Computed values

- orthorhombic iron tetraboride (010) [Pnnm], d_slab = 10.5 Å: r2SCAN+rVV10 (remark: doubtful) work function 5.9 eV
- alpha-Ga2O3 [R-3c], (0001) surface, 9.1 Å film: SevenNet-l3i5 (machine-learned potential) surface energy per unit area 0.8 J/m^2
- CrBr3 [R-3], sheet, 2 layers: r2SCAN+rVV10 maximum local spin moment 3.043 Bohr magnetons
- IrNi2Cu2Al5 [Cm]: MACE-MPA-0 (machine-learned potential) bulk modulus B 127 GPa
- 4H-SnS2 [P63mc]: HSEsol theoretical E_g^dir 2.171 eV; vs measured: SnS2 (CdI2 type (C6), P-3m1): smallest direct gap 2.88 eV (direct transition, optical absorption)
- hexagonal LiPt (11-20) [P-6m2], d_slab = 6.9 Å: LDA (remark: doubtful) electronic density of states near the Fermi level (within about 0.2 eV) 0.482 states/eV per atom
- spinel zinc indate: WC formation energy from the elements -1.6 eV atom⁻¹
- cubic ordered Cs0.25Rb0.75 (110) [Fm-3m], d_slab = 16.0 Å: PBEsol work function 2.2 eV
- InGaSeTe [R3m]: HSE06@PBE (remark: doubtful: the step to a band edge, which was taken from another method's bands, may not hold here) theoretical E_g^dir 0.326 eV
- monoclinic Mg2Zn4S3Te3 [Cm], In at the Zn position (In_Zn) (next to 1 S and 3 Te), 1 out of 12: r2SCAN theoretical largest E_g near the Fermi energy 1.251 eV, theoretical E_LUMO − E_HOMO 0.000 eV
- rhombohedral Hf2CN [R-3m]: PBE electronic density of states near the Fermi level (within about 0.2 eV) 0.216 states/eV per atom, ⟨v_F⟩ 9.312 10⁵ m/s
- WZ indium(III) phosphide (10-10), d_slab = 7.3 Å: PBE theoretical E_g^dir 1.161 eV; vs measured: InP (P63mc): band gap 1.42 eV (nanostructure, 300 K, photoluminescence)
- trigonal ordered In0.75Ga0.25Se [P3m1], Sn at the Ga position (Sn_Ga), 1 out of 4: PBE+D3(BJ) (remark: doubtful: the moment doesn't fit the electron count, so bands are partly filled on this k-mesh) net μ_spin per cell 0.556 Bohr magnetons, maximum local spin moment 0.078 Bohr magnetons
- rhombohedral Ca2F3Cl (11-20) [R3m], d_slab = 5.9 Å: PBE ionization energy 6.6 eV
- trigonal Sn3SSe2 (10-10) [P-3m1], d_slab = 10.8 Å: HSE06 electron affinity (EA) 4.1 eV
- rhombohedral ordered In0.5Al0.5As0.5Sb0.5 (11-20) [R3m], d_slab = 8.7 Å: PBEsol ionization energy 5.0 eV
- monoclinic Ga2AlAs2Sb (010) [Cm], d_slab = 6.3 Å: PBE ionization energy 5.0 eV
- ZnIn2 [I4/mcm], (101) surface, 8.6 Å film: PBE average nearest-neighbor distance 2.878 Å, z_max − z_min of the slab's atomic positions 7.381 Å, separation of the closest pair of atoms 2.786 Å
- GeSi3O8 [Cmmm], neutral Ge-on-Si antisite (site 1 of 2), 48-atom cell: PBE average outward displacement of the defect's nearest neighbors 0.075 Å, largest displacement magnitude among host-lattice atoms 0.083 Å
- hexagonal NaLi2Sb [P6_3mc]: MACE-MPA-0+D3(BJ) (machine-learned potential) Hill-averaged shear modulus G_H 20.18 GPa, Young's modulus (Voigt–Reuss–Hill average) 49.98 GPa, Γ-point frequency of the computational cell's topmost phonon branch 364.2 1/cm, ΔE_mix vs. P63/mmc Na3Sb and P63/mmc Li3Sb 31.48 meV/atom, isotropic Poisson ratio (VRH) 0.238, v_L (polycrystal) 4.378 km s⁻¹
- Cd4Hg2Se5S [P3m1]: PBEsol (remark: doubtful: the k-mesh, or the interpolation on it, may be too coarse) polycrystalline transverse sound velocity 1.482 km s⁻¹, Debye temperature derived from elastic moduli 164.4 K
- rhombohedral ordered In0.75Ga0.25As [R3m], P at the As position (P_As) (site 4 of 4), 1 out of 16: r2SCAN substitution energy E_sub 0.0 eV
- tetragonal copper(II) oxide (101) [P4_2/mmc], d_slab = 10.2 Å: PBE+D3(BJ) work function 5.5 eV; vs measured: CuO (C2/c): work function 5.34 eV (photoelectric threshold of semiconductor, surface possibly not fully clean)
- hexagonal Pt6GeSi2 [P-6]: PBEsol formation energy from the elements -0.6 eV atom⁻¹